{"formula": "MnV3", "sg": "Pm-3n, cubic", "xc": "r2SCAN", "principal component of the electric field gradient at the vanadium site [×10²¹ V/m²]": 4.81, "ηQ(V)": 0.00, "magnitude of e²qQ/h at the V site [MHz]": 6.05, "V NQR frequency ν_NQR (highest line) [MHz]": 1.30, "principal component of the electric field gradient at the manganese site [×10²¹ V/m²]": 0.00}
{"formula": "cobalt hexafluoroarsenate (Co(AsF6)2)", "sg": "P-1, triclinic", "xc": "r2SCAN+U+rVV10", "Néel point [K]": 1.3, "magnetic ordering temperature in the mean-field approximation [K]": 2.8, "TCW [K]": -3.1, "bandwidth of spin-wave excitations [meV]": 0.50, "maximum spin wave speed c_max [km/s]": 0.35, "velocity of the slowest spin waves [km/s]": 0.03}
{"formula": "Ta2Nb", "sg": "I4/mmm", "xc": "r2SCAN", "magnitude of e²qQ/h at the Nb site [MHz]": 1.60, "Nb NQR frequency ν_NQR (highest line) [MHz]": 0.267}
{"formula": "Br2LaO2Pm", "sg": "P4mm, tetragonal", "xc": "r2SCAN+rVV10 shifted to the HSE06 gap", "real part of the refractive index at 589 nm with the electric field perpendicular to c": 2.11, "refractive index along the c axis at 589 nm": 2.06}
{"formula": "AsBaIn", "sg": "P4/nmm, tetragonal", "xc": "r2SCAN+rVV10", "calculated bandgap energy [eV]": 0.00}
{"formula": "La2Cu2O5", "sg": "Pbam", "xc": "r2SCAN", "Néel point [K]": 246, "magnetic ordering temperature in the mean-field approximation [K]": 450, "TCW [K]": -251, "bandwidth of spin-wave excitations [meV]": 398, "maximum spin wave speed c_max [km/s]": 180, "velocity of the slowest spin waves [km/s]": 34, "experiment": "Néel temperature = 120 K (by NMR and muon spin relaxation)"}
{"formula": "Au3Ca2Zn5", "sg": "P-4m2, tetragonal", "xc": "r2SCAN", "unscreened plasma frequency [eV]": 5.82, "square root of the mean-square Fermi velocity [×10⁵ m/s]": 8.58, "λ × ρ0 [×10⁻¹⁶ Ω m²]": 13.3, "lowest Drude plasma frequency [eV]": 4.32, "largest principal value of ωp [eV]": 6.44, "ρλ along the most favorable axis [×10⁻¹⁶ Ω m²]": 10.9}
{"formula": "NiSnTm", "sg": "Pnma, orthorhombic", "xc": "r2SCAN", "5p orbital population per Sn atom (occupied states)": 3.1, "occupied Sn 5p band center relative to the Fermi level [eV]": -2.87}
{"formula": "BeRbTe3Ti", "sg": "P2_1/m, monoclinic", "xc": "r2SCAN+rVV10", "g(EF) [per eV per atom]": 0.10}
{"formula": "AsBiHfTi", "sg": "P-6m2, hexagonal", "xc": "r2SCAN", "5d orbital population per Hf atom (occupied states)": 3.2, "occupied Hf 5d band center relative to the Fermi level [eV]": -2.84, "3d orbital population per Ti atom (occupied states)": 3.0, "occupied Ti 3d band center relative to the Fermi level [eV]": -1.96, "6s orbital population per Bi atom (occupied states)": 1.6, "occupied Bi 6s band center relative to the Fermi level [eV]": -11.31}
{"formula": "InNiO6Sr3", "sg": "P2_1/c, monoclinic", "xc": "r2SCAN+U", "CBM effective mass [mₑ]": 6.10}
{"formula": "SbSn2Te", "sg": "R-3m, rhombohedral", "xc": "r2SCAN+rVV10", "interband ε2 at 0.5 eV": 8.0, "interband ε2 at 0.75 eV": 2.6, "interband ε2 at 1 eV": 14, "interband ε2 at 1.25 eV": 80, "interband ε2 at 1.5 eV": 62, "interband ε2 at 2 eV": 29}
{"formula": "Sc3NiAl2C", "sg": "Fd-3m", "xc": "r2SCAN", "formation energy from the elements [eV atom⁻¹]": -0.69}
{"formula": "BaGaGeSr", "sg": "Amm2, orthorhombic", "xc": "r2SCAN", "g(EF) [per eV per atom]": 0.42}
{"formula": "Ba2Fe6O11", "sg": "Pnnm, orthorhombic", "xc": "r2SCAN+U", "electron effective mass for density of states calculations [mₑ]": 13, "effective density of states for electrons at T = 300 K [cm⁻³]": 1.1e+21, "energy of the next same-spin conduction band above the lowest conduction band [eV]": 0.00, "mdh* [mₑ]": 13, "effective density of states in the valence band at 300 K [cm⁻³]": 1.1e+21, "energy separation to the next valence band of the same spin [eV]": 0.02}
{"formula": "Ni(IO3)2·2H2O", "sg": "Pbca, orthorhombic", "xc": "r2SCAN+rVV10", "elastic shear modulus [GPa]": 17.0, "Young's modulus [GPa]": 42.6, "negative ratio of transverse to axial strain": 0.25, "mass per unit volume [g cm⁻³]": 4.18, "incompressibility K [GPa]": 27.9, "AU": 0.47, "experiment": "density = 4.01 g/cm³ (β, 298 K, pycnometry in toluene)"}
{"formula": "NbSe4Sn2Ta", "sg": "P-6m2, hexagonal", "case": "tin-119 Mössbauer spectra", "xc": "r2SCAN", "δIS (Sn, rel. to CaSnO3 or SnO2) [mm/s]": 3.13, "Sn Mössbauer ΔEQ [mm/s]": -1.17, "principal component of the electric field gradient at the tin site [×10²¹ V/m²]": 14.1, "ηQ(Sn)": 0.00}
{"formula": "C10H14Cu2I2N4Se2", "sg": "P2_1/c, monoclinic", "xc": "r2SCAN+rVV10", "mdh* [mₑ]": 12, "effective density of states in the valence band at 300 K [cm⁻³]": 1e+21, "energy offset between the first and second valence bands [eV]": 0.00}
{"formula": "AgAu3Ba2Sb4", "sg": "P-4m2, tetragonal", "case": "antimony-121 Mössbauer spectra", "xc": "r2SCAN+rVV10", "mean IS (vs. InSb) [mm/s]": -0.65}
{"formula": "Cs2CuBr3", "sg": "C2/c", "xc": "r2SCAN+rVV10", "magnitude of e²qQ/h at the Cu site [MHz]": 58.1, "Cu NQR frequency ν_NQR (highest line) [MHz]": 29.1}
{"formula": "GeIrP", "sg": "Pmn2_1, orthorhombic", "xc": "r2SCAN shifted to the HSE06 gap", "static refractive index n(0)": 4.20, "ε∞": 17.7, "index of refraction n for 589 nm light": 4.41, "static electronic birefringence": 0.587, "optical anisotropy Δn (589 nm)": 0.639, "direct absorption onset at α = 1 μm⁻¹ [eV]": 1.12}
{"formula": "In12Mg3Zn", "sg": "P4/mmm, tetragonal", "xc": "r2SCAN", "remark": "metallic, and in good metals electrons carry most of the heat", "Pugh's ratio B/G": 5.64, "longitudinal sound velocity [km/s]": 2.93, "vt [km/s]": 1.11, "average acoustic velocity [km/s]": 1.26, "Debye characteristic temperature [K]": 130, "κL,min [W/(m·K)]": 0.34}
{"formula": "Rb2Rh3S4", "sg": "Fmmm, orthorhombic", "xc": "r2SCAN", "mean atomic volume [Å³/atom]": 24.0}
{"formula": "KNa2Sb", "sg": "Fm-3m, cubic", "xc": "r2SCAN+rVV10", "energy above the convex hull [meV/atom]": 0.0, "cohesion energy [eV atom⁻¹]": 2.08, "mass per unit volume [g cm⁻³]": 3.05, "formation energy with SOC [eV atom⁻¹]": -0.588}
{"formula": "Cu3NiY4", "sg": "Pmm2, orthorhombic", "xc": "r2SCAN", "real dielectric function ε1(633 nm)": -6.8, "absorptive part ε2 of the complex permittivity for 633 nm light": 15}
{"formula": "AgCl6OsTl", "sg": "C2, monoclinic", "xc": "r2SCAN+rVV10 shifted to the HSE06 gap", "static refractive index n(0)": 2.18, "ε∞": 4.77, "index of refraction n for 589 nm light": 2.60, "static electronic birefringence": 0.061, "optical anisotropy Δn (589 nm)": 0.507, "direct absorption onset at α = 1 μm⁻¹ [eV]": 1.48}
{"formula": "Mg15Si", "sg": "P-6m2, hexagonal", "xc": "r2SCAN", "formation energy from the elements [eV atom⁻¹]": 0.03}
{"formula": "praseodymium monobismuthide (PrBi)", "sg": "P4/mmm, tetragonal", "xc": "r2SCAN+rVV10", "interband ε2 at 0.5 eV": 41, "interband ε2 at 0.75 eV": 28, "interband ε2 at 1 eV": 27, "interband ε2 at 1.25 eV": 23, "interband ε2 at 1.5 eV": 20, "interband ε2 at 2 eV": 19}
{"formula": "Nb2PdPt3", "sg": "Pmm2, orthorhombic", "xc": "r2SCAN", "avg. Bader charge (Nb) [e]": 1.40, "avg. Bader charge (Pd) [e]": -0.46, "avg. Bader charge (Pt) [e]": -0.78}
{"formula": "AuSnTi2", "sg": "I4/mmm, tetragonal", "xc": "r2SCAN", "unscreened intraband plasma energy [eV]": 3.46, "lowest unscreened intraband plasma energy over electric-field directions [eV]": 1.44, "position of the lowest plasmon resonance [eV]": 14.48, "solar absorptance αs (opaque) [%]": 48, "fraction of daylight transmitted by a 10-nm-thick film [%]": 23, "width of the photon-energy range with hyperbolic dispersion [eV]": 0.06}
{"formula": "LiCuPaS3", "sg": "P21/m", "xc": "r2SCAN", "net magnetization [Bohr magnetons per atom]": 0.00}
{"formula": "CoNiTe6", "sg": "R-3, rhombohedral", "xc": "r2SCAN", "total DOS at the Fermi energy calculated with SOC [per eV per atom]": 0.61}